First-principles data

## orthorhombic CdZnS2 (space group Pmn21, orthorhombic)
Stillinger-Weber (force field) results
mean atomic volume: 22.2 Å³ per atom

## MgCdSe2 (space group Cm)
HSE06 results
mean atomic volume: 27.6 Å³ per atom

## B2 NiAl (space group Pm-3m)
EAM (force field) results
mean atomic volume: 13.3 Å³ per atom
measured: volume 11.96 Å³/atom (diffraction)

## tetragonal TaIr3Si2 (space group P4/mmm, tetragonal)
OFR2 results
mean atomic volume: 13.9 Å³ per atom

## tetragonal YTiGe (space group I4/mmm, tetragonal)
r²SCAN results
mean atomic volume: 21.2 Å³ per atom
measured: volume 20.85 Å³/atom (diffraction)

## orthorhombic In2GaPBi2 (space group F222, orthorhombic)
SevenNet-l3i5 (machine-learned potential) results
mean atomic volume: 33.1 Å³ per atom

## monoclinic Sn2SiGe5C2 (space group Cm, monoclinic)
PBEsol results
mean atomic volume: 19.5 Å³ per atom

## rhombohedral Cs3Rb2AuBi2 (space group R-3m, rhombohedral)
r²SCAN results
mean atomic volume: 45.5 Å³ per atom